Calculated properties

Q: What does r2SCAN meta-GGA give for C15 Mg2Th?
A: The average volume per atom is 26.1 Å³ per atom.
When it is measured, the volume is 26.23 Å³/atom (diffraction).

Q: What does DFT (PBE) give for BiYBa (#139)?
A: The average volume per atom is 38.1 Å³ per atom.

Task: estimate the r2SCAN+D4 result for GeSe (#164).
Answer: average volume per atom 29.3 Å³ per atom
When GeSe (Pnma) is measured, the volume is 22.91 Å³/atom (diffraction).

Q: What does r2SCAN meta-GGA give for Ba2InO3Cl (P4/nmm)?
A: The average volume per atom is 19.3 Å³ per atom.

Q: What does r2SCAN+D4 give for HfNI (R-3m)?
A: The average volume per atom is 20.9 Å³ per atom.

Task: estimate the r2SCAN meta-GGA result for TiVN2 (R-3m) (no spin).
Answer: average volume per atom 9.0 Å³ per atom

Q: What does r2SCAN meta-GGA give for Pd3Ru2 (#166)?
A: The average volume per atom is 14.3 Å³ per atom.

Q: What does r2SCAN meta-GGA give for Mg7H4P6O24 (#2)?
A: The average volume per atom is 10.2 Å³ per atom.
Experiment gives it a volume of 10.16 Å³/atom (296 K, diffraction).

Q: What does r2SCAN meta-GGA give for Cu3PSe4 (#31)?
A: The average volume per atom is 20.4 Å³ per atom.
Experiment gives it a volume of 20.45 Å³/atom (diffraction).

Task: estimate the r2SCAN meta-GGA result for antifluorite K2O.
Answer: average volume per atom 21.5 Å³ per atom
In the lab, it shows a volume of 22.22 Å³/atom (diffraction).

Task: estimate the r2SCAN meta-GGA result for Bi2NiHo2 (#115).
Answer: average volume per atom 25.8 Å³ per atom

Task: estimate the r2SCAN+D4 result for SiTe (#166).
Answer: average volume per atom 26.0 Å³ per atom

Q: What does r2SCAN+rVV10 give for BiPb3 (#221)?
A: The average volume per atom is 30.8 Å³ per atom.

Task: estimate the r2SCAN+rVV10 result for Ca2Si (Fm-3m).
Answer: average volume per atom 30.3 Å³ per atom

Q: What does DFT (PBEsol) give for Co3Sc2Si5 (#128)?
A: The average volume per atom is 13.1 Å³ per atom.

Q: What does r2SCAN meta-GGA give for ZrNi4Al8 (I4/mmm)?
A: The average volume per atom is 13.7 Å³ per atom.

Task: estimate the r2SCAN+rVV10 result for K2TeS2 (#36).
Answer: average volume per atom 28.7 Å³ per atom

Q: What does r2SCAN meta-GGA give for NiRh2Ge (#225)?
A: The average volume per atom is 12.9 Å³ per atom.

Q: What does r2SCAN meta-GGA give for monoclinic NiCo2Se4 (C2/m)?
A: The average volume per atom is 16.7 Å³ per atom.

Task: estimate the r2SCAN meta-GGA result for Nb2LiCS2 (#164).
Answer: average volume per atom 14.4 Å³ per atom

Task: estimate the r2SCAN+rVV10 result for Cs2CdS2 (Ibam).
Answer: average volume per atom 34.3 Å³ per atom

Q: What does r2SCAN meta-GGA give for V2InCs3O8 (#164)?
A: The average volume per atom is 18.3 Å³ per atom.

Q: What does r2SCAN meta-GGA give for SnZnCsF5 (#2)?
A: The average volume per atom is 18.5 Å³ per atom.

Q: What does r2SCAN meta-GGA give for YRuIn (Pnma)?
A: The average volume per atom is 21.1 Å³ per atom.